[G0W0@HSE06] CsCaBi in P4/nmm, start: HSE06: least direct gap by G0W0 from HSE06 = 2.28 eV, excess of the least direct gap over the band gap by G0W0 from HSE06 = 0.13 eV
[G0W0@HSE06] K3SeS2 in Immm, start: HSE06: least direct gap by G0W0 from HSE06 = 4.17 eV, excess of the least direct gap over the band gap by G0W0 from HSE06 = 0.05 eV
[G0W0@HSE06] KAuH3 in I4/mmm, start: HSE06: least direct gap by G0W0 from HSE06 = 3.26 eV, excess of the least direct gap over the band gap by G0W0 from HSE06 = 0.01 eV
[G0W0@HSE06] Li5AuAs2 in Pmma, start: HSE06: least direct gap by G0W0 from HSE06 = 1.41 eV, excess of the least direct gap over the band gap by G0W0 from HSE06 = 0.96 eV
[G0W0@HSE06] Tl2SnS3 in C2/m, start: HSE06: least direct gap by G0W0 from HSE06 = 2.16 eV, excess of the least direct gap over the band gap by G0W0 from HSE06 = 0.00 eV [experiment: band gap = 1.44 eV (monoclinic)]
[G0W0@HSE06] Rb2PdH2 in I4/mmm: least direct gap by G0W0 from HSE06 = 2.81 eV, excess of the least direct gap over the band gap by G0W0 from HSE06 = 0.32 eV
[G0W0@HSE06] Rb4(O2)Br2 in I4/mmm: least direct gap by G0W0 from HSE06 = 4.70 eV, excess of the least direct gap over the band gap by G0W0 from HSE06 = 0.45 eV
[G0W0@HSE06] Hg3(AsO4)Br in P213: least direct gap by G0W0 from HSE06 = 3.78 eV, excess of the least direct gap over the band gap by G0W0 from HSE06 = 0.08 eV
[G0W0@HSE06] magnesium peroxide (MgO2) in Pa-3: least direct gap by G0W0 from HSE06 = 8.81 eV, excess of the least direct gap over the band gap by G0W0 from HSE06 = 0.14 eV [experiment: MgO2 (Pa-3): optical gap = 4.41 eV (nanostructure, UV-Vis absorption)]
[G0W0@HSE06] Cs3AgS2 in R-3c: least direct gap by G0W0 from HSE06 = 4.13 eV, excess of the least direct gap over the band gap by G0W0 from HSE06 = 0.00 eV
[G0W0@HSE06] NaZnP in P4/nmm, start: HSE06: least direct gap by G0W0 from HSE06 = 2.19 eV, excess of the least direct gap over the band gap by G0W0 from HSE06 = 0.00 eV
[G0W0@HSE06] LiScCuGa in F-43m, start: HSE06: least direct gap by G0W0 from HSE06 = 0.87 eV, excess of the least direct gap over the band gap by G0W0 from HSE06 = 0.70 eV